First-principles data

Task: estimate the DFT-r2SCAN result for rhombohedral magnesium zinc oxide Mg₃Zn₂O₅ [R3̄m] (+1.6% biaxial strain in the (0001) plane).
Answer: volume 9.7 Å³/atom

Q: What does LAK give for BaPd [R-3m]?
A: The volume is 41.3 Å³/atom.

Task: estimate the MACE-MPA-0 (machine-learned potential) result for monoclinic barium niobium oxide Ba₂Nb₂O₇ [C2/m] (-1.5% uniaxial strain along [010]).
Answer: volume 21.1 Å³/atom

Q: What does r²SCAN+D3(BJ) give for rhombohedral lanthanum silver oxide LaAgO₃ [R3̄c]?
A: The volume is 13.3 Å³/atom.

Task: estimate the DFT-r2SCAN result for Hf2ZrTi3N6 [C2/m] (-1.6% uniaxial strain along [100]).
Answer: volume 10.6 Å³/atom

Task: estimate the r²SCAN+SOC result for tetragonal calcium tungsten sulfide CaWS₄ [I4₁/a].
Answer: volume 24.4 Å³/atom

Task: estimate the PET-OMat-S (machine-learned potential) result for Ca2IrCuN2 [Pmmm].
Answer: volume 16.3 Å³/atom

Task: estimate the rev-vdW-DF2 result for orthorhombic cobalt zirconium tantalum silicide Co₄ZrTaSi₄ [Cmmm].
Answer: volume 13.0 Å³/atom

Q: What does DFT (LDA) give for hexagonal niobium monosulfide [P6̄m2]?
A: The volume is 14.9 Å³/atom.
Experiment gives NbS (P-6m2) a volume of 15.55 Å³/atom (diffraction).

Q: What does DFT-PBEsol give for tetragonal AlPSe₄ [I4̄]?
A: The volume is 25.3 Å³/atom.

Q: What does MS1 give for Si3P4 [Fd-3m]?
A: The volume is 16.9 Å³/atom.

Task: estimate the PET-MAD-S 1.6 (machine-learned potential) result for rhombohedral indium gallium aluminum arsenide In₂Ga₂Al₃As₇ [R3m].
Answer: volume 24.4 Å³/atom

Task: estimate the MACE-MPA-0 (machine-learned potential) result for monoclinic bismuth tetratitanate [C2/m].
Answer: volume 12.7 Å³/atom
Experimentally, it has a volume of 12.24 Å³/atom (diffraction).

Q: What does PET-OMAD-S (machine-learned potential) give for monoclinic Ga₂AlN₂P [Cm]?
A: The volume is 13.6 Å³/atom.

Task: estimate the DFT-PBEsol result for rhombohedral Pd₂CuSn₄ intermetallic [R3̄m].
Answer: volume 20.4 Å³/atom

Task: estimate the HISS result for rhombohedral Ta₂PtGa₃ intermetallic [R3̄m].
Answer: volume 15.3 Å³/atom

Q: What does DFT (LDA) give for hexagonal Hf₂Mn₂Al₃ intermetallic [P6/mmm] (remark: not the ground state)?
A: The volume is 15.0 Å³/atom.

Q: What does DFT-r2SCAN give for Y3LuZr2P6 [Amm2]?
A: The volume is 20.9 Å³/atom.

Q: What does PET-OMat-S (machine-learned potential) give for hexagonal BaCu₂ intermetallic [P6/mmm]?
A: The volume is 24.8 Å³/atom.

Q: What does DFT (LDA) give for HfS2 [R-3m] (-0.5% uniaxial strain along [0001])?
A: The volume is 21.3 Å³/atom.

Q: What does SCAN+rVV10 give for cubic K₂YO₆I [Fm3̄m]?
A: The volume is 13.8 Å³/atom.

Task: estimate the PBEsol+D3(BJ) result for rhombohedral indium aluminum phosphide In₃Al₄P₇ [R3m] (+1.2% uniaxial strain along [1-100]).
Answer: volume 22.3 Å³/atom

Task: estimate the MACE-MPA-0 (machine-learned potential) result for Al2In2N2PAs [Pmm2] (-1% biaxial strain in the (100) plane) (remark: doubtful: it relaxed to a cell whose proportions differ from the given one's by over 8%).
Answer: volume 17.4 Å³/atom

Q: What does r²SCAN+rVV10 give for monoclinic Ca₂Cu₄SeS₃ [Cm]?
A: The volume is 17.5 Å³/atom.

Task: estimate the DFT-HSE06 result for LaInO3 [P63/mmc] (+2.4% biaxial strain in the (0001) plane).
Answer: volume 15.9 Å³/atom
Experiment gives unstrained LaInO3 (Pnma) a volume of 13.97 Å³/atom (295 K, diffraction).

Task: estimate the DFT-PBEsol result for tetragonal MgTi₂Cu₃ intermetallic [P4/mmm].
Answer: volume 14.4 Å³/atom

Task: estimate the r²SCAN+rVV10 result for trigonal NbReSe₂Te₂ [P3m1].
Answer: volume 23.9 Å³/atom

Task: estimate the r²SCAN+SOC result for monoclinic La₂In₂TeSe₃ [Pm].
Answer: volume 27.9 Å³/atom

Q: What does MACE-MPA-0 (machine-learned potential) give for tetragonal YInOSe₂ [P4/nmm]?
A: The volume is 22.0 Å³/atom.

Task: estimate the PET-MAD-S 1.6 (machine-learned potential) result for rhombohedral cadmium metastannate (-1.2% biaxial strain in the (10-10) plane).
Answer: volume 12.8 Å³/atom

Q: What does DFT (LDA) give for orthorhombic BSeCl [Amm2]?
A: The volume is 22.5 Å³/atom.

Task: estimate the DFT-PBEsol result for trigonal tin lead silicide Sn₂PbSi [P3m1].
Answer: volume 32.1 Å³/atom